DD-r²SCANH run on MgCdZnO3 (P3m1), +1.5% uniaxial strain along [1-100] finished: calculated direct band gap = 2.281 eV
HISS+SOC run on Co2MoSi3 (P-4m2, no. 115) (remark: doubtful) finished: calculated direct band gap = 0.764 eV
HSE06 run on zinc gallium selenide (ZnGa2Se4) (P-42m, no. 111) finished: calculated direct band gap = 2.180 eV [experiment: ZnGa2Se4 (defective stannite, I-42m): band gap 2.32 eV (single crystal, 298 K, optical absorption)]
M08-SO run on ScIn3Se6 (R3, no. 146), on the lattice of ScIn3S6 finished: calculated direct band gap = 4.046 eV
LDA (VWN) run on magnesium telluride (MgTe) (F-43m, no. 216), +1.6% biaxial strain in the (001) plane finished: calculated direct band gap = 2.076 eV [experiment: unstrained MgTe (F-43m): band gap 3.6 eV]
HSE06 run on BaOsRuO6 (P312, no. 149) (remark: doubtful) finished: calculated direct band gap = 1.448 eV, largest local magnetic moment (spin contribution) = 1.973 μ_B
LDA run on ordered Mg0.6Zn0.4Se (I-4m2, no. 119) finished: calculated direct band gap = 1.721 eV
PBE0 run on ordered In0.75Al0.25N (P-43m, no. 215), +2% biaxial strain in the (001) plane finished: calculated direct band gap = 2.057 eV
LDA run on CsRbLa2O4 (P-6m2), -1.5% biaxial strain in the (0001) plane finished: calculated direct band gap = 3.028 eV
evGW@r²SCAN run on Ba2ZrGeO6 (P4/mmm, no. 123), on the lattice of Ba2ZrSnO6 finished: calculated direct band gap = 3.517 eV
HISS run on AgCuGa2Te3S (Cm, no. 8) finished: calculated direct band gap = 0.991 eV
HSE06 run on LiTe (P-1) finished: calculated direct band gap = 1.044 eV
optB88-vdW run on TiGeSi2O8 (Immm, no. 71) finished: calculated direct band gap = 1.528 eV
HSE06 run on Cs2KRbCa4Sb4 (I4mm, no. 107), -1.5% uniaxial strain along [100], other dimensions held finished: calculated direct band gap = 2.241 eV
HSE06 run on RbGaH4 (F-43m), on the lattice of CsGaH4 finished: calculated direct band gap = 6.006 eV
r²SCANh run on 15R-zinc sulfide, +1.6% biaxial strain in the (0001) plane, other dimensions held finished: calculated direct band gap = 3.292 eV [experiment: unstrained ZnS (zincblende, F-43m): band gap 3.68 eV (300 K)]
rVV10 run on YBiO2I2 (P4mm, no. 99) finished: calculated direct band gap = 2.014 eV
rev-vdW-DF2 run on strontium chloride (SrCl2) (P-3m1, no. 164) finished: calculated direct band gap = 4.936 eV [experiment: SrCl2 (Fm-3m): band gap 7.5 eV]
AK13 run on Cd6Te5Se (Cm), +1.5% biaxial strain in the (010) plane finished: calculated direct band gap = 1.593 eV
PBEsol run on InGaN2 (I-42d), +0.5% biaxial strain in the (001) plane finished: calculated direct band gap = 0.403 eV [experiment: In0.5Ga0.5N (alloy, wurtzite, P63mc): band gap 1.75 eV (film, 295 K, optical absorption)]
HSE06 run on Li2Ga2Se3Te (C2, no. 5), +1% biaxial strain in the (010) plane finished: calculated direct band gap = 2.916 eV
mTASK run on ordered CdS0.5Se0.5 (Pmn21, no. 31) finished: calculated direct band gap = 2.433 eV
B1WC run on In5GaSe3S3 (P3m1) finished: calculated direct band gap = 1.391 eV
CAM-B3LYP run on wurtzite GaP (P63mc) finished: calculated direct band gap = 4.843 eV [experiment: GaP (P63mc): band gap 2.19 eV (nanostructure, film, 10 K, photoluminescence excitation)]
DD-PBE0 run on FrScS2 (P63/mmc) finished: calculated direct band gap = 3.228 eV
HSE06 run on alpha-cristobalite SiO2 (P41212) finished: calculated direct band gap = 7.398 eV [experiment: SiO2 (P42/mnm): optical gap 8.75 eV (single crystal, 290 K, optical absorption threshold)]
HLE17 run on RbKSeS (P3m1), on the lattice of CsKSeS finished: calculated direct band gap = 1.955 eV
mBJ run on Ga2SSeTe (Cm) finished: calculated direct band gap = 1.615 eV
HSE06 run on tungsten oxytetrachloride (WOCl4) (I4, no. 79), -0.5% biaxial strain in the (001) plane finished: calculated direct band gap = 2.626 eV
DD-RSH-CAM run on Ruddlesden-Popper barium orthostannate (I4/mmm, no. 139), -1% uniaxial strain along [001] finished: calculated direct band gap = 6.025 eV
DSH run on Sc2AsPO6 (R3m) finished: calculated direct band gap = 6.488 eV
HSE06 run on Rb2SCl6 (Fm-3m, no. 225), -0.5% uniaxial strain along [111] finished: calculated direct band gap = 3.071 eV